Calculated properties

[r2SCAN+D4] Laves phase CsBi2 (space group Fd-3m): lattice constant a = 9.741 Å; vs observed: a = 9.746 Å (C15)
[optB86b-vdW] cubic Laves phase HfZn2: lattice constant a = 7.276 Å; vs observed: a = 7.32 Å (experimental value quoted from Drašner and Blažina)
[r2SCAN0] rhombohedral Bi (space group R-3m): lattice constant a = 4.463 Å, lattice constant c = 12.779 Å; vs observed: a = 4.546, c = 11.862 Å (rhombohedral, 298 K, hexagonal axes)
[rVV10] B33 ZrPd: lattice constant a = 3.380 Å, lattice constant b = 10.477 Å, lattice constant c = 4.433 Å
[r2SCANh] monoclinic BiCdO2Cl (space group #11): lattice constant a = 6.116 Å, lattice constant b = 4.138 Å, lattice constant c = 7.598 Å, cell angle β = 100.75 degrees; vs observed: a = 7.588, b = 4.14, c = 6.059 Å (293 K, powder X-ray diffraction, on the paper's own axes)
[r2SCAN-L] rhombohedral vanadium(III) chloride (space group #148): lattice constant a = 6.030 Å, lattice constant c = 17.790 Å; vs observed: a = 6.01 Å (FeCl3 type, X-ray powder diffraction)
[rev-vdW-DF2] rhombohedral lithium calcium osmium oxide LiCa3OsO6 (space group #167): lattice constant a = 9.241 Å, lattice constant c = 10.748 Å; vs observed: a = 9.274, c = 10.78 Å (290 K, diffraction)
[MS2] MoPt2-type VPt2: lattice constant a = 2.707 Å, lattice constant b = 3.835 Å, lattice constant c = 8.256 Å; vs observed: a = 2.724, b = 8.302 Å (X-ray powder diffraction, on the paper's own axes)
[optB88-vdW] cubic europium(II,III) sulfide (space group #220): lattice constant a = 8.559 Å; vs observed: a = 8.534 Å (Th3P4 type)
[revPBE] yttrium iron garnet (YIG): lattice constant a = 12.511 Å; vs observed: a = 12.376 Å (garnet, 0 K)
[revPBE+D3] A15 Ti3Ir: lattice constant a = 4.913 Å; vs observed: a = 5.009 Å (A15)
[r2SCAN+D4] antifluorite diberyllium boride: lattice constant a = 4.557 Å; vs observed: a = 4.67 Å (cubic)